Compound & Space group & System & Functional & Computed E$_g$ (direct) [eV] & lab value \\
\hline
chalcopyrite InLiTe$_2$ & - & cell and ions relaxed in r2SCAN+rVV10 & HSE06 with spin-orbit coupling & 2.02 & band gap = 1.5 eV (tetragonal, direct) \\
Ta2NiS5 & Cmcm & - & r²SCANh & 0.57 & band gap = 0.3 eV (single crystal, 15 K, electronic Raman scattering) \\
In$_2$BaO$_4$ & P2$_1$/c, no. 14 & - & r²SCAN0 & 3.92 & band gap = 2.8 eV (monoclinic, powder, diffuse reflectance) \\
paraelectric SbSI & - & - & r²SCAN & 2.04 & smallest direct gap = 1.88 eV (paraelectric, along c, 298 K, E parallel to c, absorption edge) \\
CdNa$_2$Ge$_2$Se$_6$ & Cc, no. 9 & - & BEEF-vdW & 1.36 & - \\
EuKPSe$_4$ & P2$_1$/m, no. 11 & cell and ions relaxed in r2SCAN+rVV10 & PBE0 & 2.31 & band gap = 1.88 eV \\
EuLi$_2$GeS$_4$ & I$\bar{4}$2m, no. 121 & r2SCAN-optimized structure & B3LYP & 2.34 & - \\
Zn2SiO4 & R-3 & - & LAK & 3.42 & band gap = 5.4 eV (willemite) \\
wurtzite CdS & P63mc & - & vdW-DF2 & 0.70 & band gap = 2.42 eV (bulk) \\
Al2SiO4(OH)2 & Pnma & - & B3LYP & 7.75 & - \\
beta-AgI & P6$_3$mc, no. 186 & cell and ions relaxed in r2SCAN+rVV10 & HSE06 with spin-orbit coupling & 2.25 & band gap = 2.8 eV \\
diamond cubic Si & Fd-3m & - & r²SCANh & 3.24 & smallest direct gap = 3.4 eV (298 K, at Γ) \\